| formula | space group | case | functional | remark | result | lab value |
|---|---|---|---|---|---|---|
| A-type yttrium oxide | - | - | rVV10 | - | volume 14 Å³/atom | Y2O3 (Ia-3): volume = 14.81 Å³/atom (diffraction) |
| CsVI3 | #194 | - | r2SCAN meta-GGA | not the ground state | net moment 0.6 μB/atom | - |
| Cs3AgMoWO8 | #156 | using the Cs3NaMoWO8 cell parameters | PET-OMat-S (machine-learned potential) | - | lowest optical phonon at the zone centre (negative if imaginary) 26.49 cm⁻¹ | - |
| In2NAs | Pmc21 | - | r2SCAN meta-GGA | - | volume 21 Å³/atom | - |
| NaLi2BiBr6 | #148 | (0001) in-plane biaxial strain of +2.25% | r2SCAN meta-GGA | - | volume 30 Å³/atom | - |
| Mn2CoGa | #99 | - | DFT-LDA | - | calculated band gap 0.0 eV | Mn2CoGa (F-43m): band gap = 0 eV (metallic, no gap) |
| Ir3Au | R-3m | +2% biaxial strain in the (0001) plane | r²SCAN+SOC | - | density of states within about 0.2 eV of the Fermi level 0.916 states/eV per atom; mean Fermi velocity 4.765 10⁵ m/s | - |
| LiSrCuCl3F3 | P1 | - | r2SCAN meta-GGA | not the ground state; doubtful: the cell and its end members may not have kept one structure | energy of mixing from LiSrCuF6 and LiSrCuCl6 in the P312 structure 7.955 meV/atom | - |
| Ag6Si | #12 | - | MACE-MPA-0 (machine-learned potential) | - | volume 17 Å³/atom | - |
| LiInSSe | #24 | [100] axis strained uniaxially by +1.5% | r2SCAN meta-GGA | - | calculated smallest direct gap 2.390 eV | - |
| FeBiTe | #14 | - | MS0 | - | energy of formation 0.0 eV/atom | - |
| TiCu2Al3 | #123 | - | vdW-DF-cx | - | volume 14 Å³/atom | - |